Computed values

When an ultrathin sheet of Bi1 Sb1 Se1 Te2 [R3m, #160] (1 layer) is calculated with PET-OMAD-S+D3(BJ) (machine-learned potential), the E_form is -0.11 eV per atom.
We ran GGA-PBE on Ge2 Pb1 Si1 [P3m1, #156] and found that its near-Fermi-level density of states (DOS, window half-width ≈ 0.4 eV) is 0.148 states/eV per atom.
When the rock salt ZrC(001) surface (4.7 Å film) is calculated with GGA-PBE, the mean nearest-neighbor separation is 2.204 Å, the slab thickness between the outermost nuclei is 2.205 Å and the minimum distance between any two atoms is 2.204 Å.
We ran GGA-PBE on the (001) face of sodium bismuth oxide NaBiO2 [P21/m, #11] (12.9 Å film) (remark: doubtful: the cells may differ in a second way, such as a distortion that only some of them made, so their differences needn't come from the stated change) and found that its electron affinity χ is 2.21 eV.
When the (11-20) surface of RuMo [R-3m] (6.9 Å film) is calculated with GGA-PBEsol, the work function Φ is 4.00 eV.
When an ultrathin sheet of As1 Ge1 Se1 is calculated with GGA-PBE, the valence band maximum below the vacuum level is 5.63 eV.
We ran PBE+D3(BJ) on an ultrathin sheet of Bi4 Se3 Te3 [P2/m, #10] (1 layer) and found that its electron affinity χ is 4.61 eV.
When the (010) face of iron nickel boride FeNiB [Ima2, #46] (7.5 Å film) is calculated with vdW-DF-cx, the near-Fermi-level density of states (DOS, window half-width ≈ 0.2 eV) is 0.802 states/eV per atom, the spin polarisation in the vicinity of the Fermi level is -51.07 % and the largest local spin magnetic moment μ_spin is 2.785 μB.
We ran GGA-PBEsol on In2Hf2O7 [C2/m] and found that its unit-cell edge length a is 6.753 Å, its lattice parameter b is 9.033 Å, its c lattice constant is 5.469 Å, its D_calc is 7.055 g/cm3, its mean nearest-neighbor separation is 1.985 Å and its conventional unit-cell parameter β is 99.66 deg.
We ran EAM (force field) on the (010) face of Co2AgCu intermetallic [Cm, #8] (7.7 Å film) and found that its surface energy is 1.61 J m⁻².
We ran GGA-PBEsol on an ultrathin sheet of Ge1 Se2 Sn1 and found that its electron affinity χ is 3.41 eV.
We ran HSE06 on geikielite (MgTiO3) [R-3] and found that its calculated maximum gap around the Fermi energy is 5.240 eV and its calculated HOMO-LUMO gap is 5.240 eV. In the lab, MgTiO3 (R-3) shows a band gap of 3.7 eV (298 K).
When the C1 Ge1 Si2(010) surface [Cm, #8] (3.4 Å film) is calculated with GGA-PBE, the mean nearest-neighbor separation is 1.948 Å, the slab thickness between the outermost nuclei is 3.385 Å and the minimum distance between any two atoms is 1.798 Å.
When a neutral Ge_C center in C1 Ge2 O2 [I-4m2, #119] (25-atom cell) is calculated with PBE+D3(BJ), the average displacement of first-nearest-neighbor atoms away from the defect site is 0.325 Å and the largest host-atom relaxation distance is 0.334 Å.
We ran MACE-MPA-0 (machine-learned potential) on the barium niobium oxide Ba4Nb2O9 [P63/m, #176] and found that its E_form is -2.97 eV per atom.
We ran MACE-MPA-0 (machine-learned potential) on an ultrathin sheet of Al3 Ga1 S2 Se1 Te1 and found that its average in-plane Young's modulus Y2D is 50.49 N/m and its alloy formation energy referenced to the corresponding Ga4TeSeS2 and Al4TeSeS2 sheets is -35.55 meV per atom.
When corundum-type In2O3 is calculated with GGA-PBEsol, the V/N is 12.8 Å3/atom. Experimentally, it has a volume of 12.61 Å³/atom (diffraction).
When the (10-10) surface of wurtzite AlN [P63mc] (5.4 Å film) is calculated with HSE06+D3(BJ), the electron affinity χ is 2.79 eV. Measurements on AlN (P63mc) find an electron affinity of 1.9 eV.
We ran GGA-PBEsol on a neutral Se interstitial in rock-salt SrSe [Fm-3m] (32-atom cell, Se-rich) (remark: doubtful: it includes the strain energy of another functional's geometry) and found that its formation energy E_f is 1.63 eV.
When the W(111) surface (22.8 Å film) is calculated with rVV10, the work function Φ is 4.48 eV. In experiments on it, the work function is 4.6 eV ((111) face, clean substrate before CO adsorption).
We ran PW91 on the antifluorite Li2S(111) surface (9.9 Å film) (remark: doubtful: it includes the strain energy of another functional's geometry) and found that its surface energy is 0.34 J m⁻².
We ran GGA-PBE on a neutral V_Se center (next to 1 Hf and 2 Zr) in a sheet of hafnium zirconium tantalum selenide HfZrTaSe6 (27-atom cell) and found that its work function Φ is 4.93 eV.
When the potassium palladium chloride K2PdCl4 [P4/mmm, #123] is calculated with GGA-PBEsol, the static εr is 5.2.
We ran HSE06@PBE on a sheet of Janus SnSSe [P3m1] (1 layer) and found that its calculated band gap Eg is 1.60 eV. As measured, SnSSe (alloy, P-3m1) has a band gap of 1.59 eV (nanostructure, diffuse reflectance).
We ran GGA-PBE on the (110) surface of rutile GeO2 [P42/mnm] (15.9 Å film) and found that its electron affinity χ is 6.55 eV.
When a neutral V_Al center (site 1 of 2) in indium gallium aluminum nitride InGa3Al2N6 [Cm, #8] (36-atom cell) is calculated with HSE06@PBE, the calculated maximum gap around the Fermi energy is 0.923 eV, the calculated HOMO-LUMO gap is 0.432 eV, the net spin magnetic moment per cell is 3 μB and the largest local spin magnetic moment μ_spin is 0.230 μB.
We ran LDA on an ultrathin sheet of Bi2 Mn1 Se2 Te2 [R3m, #160] (1 layer) and found that its net magnetic moment μ is 0.71 μ_B/atom.
We ran HSE06 on the Ge2 Si3 Sn1(11-20) surface [P3m1, #156] (8.1 Å film, hydrogen-capped) and found that its calculated Eg (direct) is 1.826 eV.
We ran PET-OMat-S (machine-learned potential) on Fe5Co4Ni [P4/mmm] and found that its V/N is 11.5 Å3/atom.
We ran r²SCAN on Au2 Cl5 I1 Rb2 [P1, #1] and found that its V/N is 31.5 Å3/atom.
We ran LDA on a (10-10)-oriented film of iron selenide FeSe (about 10 Å thick, with S for the outermost Se) and found that its near-Fermi-level density of states (DOS, window half-width ≈ 0.2 eV) is 1.266 states/eV per atom, its spin polarisation in the vicinity of the Fermi level is -41.51 % and its largest local spin magnetic moment μ_spin is 2.390 μB.
We ran LDA on a Bi_Se center (next to 3 W) in S3 Se1 Ta1 W1 [P3m1, #156] (1 in 6) and found that its near-Fermi-level density of states (DOS, window half-width ≈ 0.4 eV) is 0.474 states/eV per atom.